DFT results

Crystal; Symmetry; Case; Functional; Mean atomic volume [A^3/atom]; experimental value
Mg5HgS4Se2; P3m1; -; WC; 25; -
LaVO3; Imma; -; HSE12; 12; LaVO3 (Pnma): volume 12.11 Å³/atom (diffraction)
La2Cu3Sn6; I4mm; -; PET-OMat-S (machine-learned potential); 24; -
Ca2In; Cmcm; at 3 GPa; GGA-PBEsol; 28; Ca2In (Pnma) at ambient pressure: volume 32.53 Å³/atom (diffraction)
UGeS; P4/nmm; -; HSE06; 21; volume 20.11 Å³/atom (diffraction)
SrCd2As2; P-3m1; uniaxial [0001] strain of +0.8%; SevenNet-0 (machine-learned potential); 27; -
SrMg2P2O8; R3m; -; r²SCAN-L; 11; -
C7BrF4N; Pna21; -; LDA; 13; volume 14.34 Å³/atom (180 K, diffraction)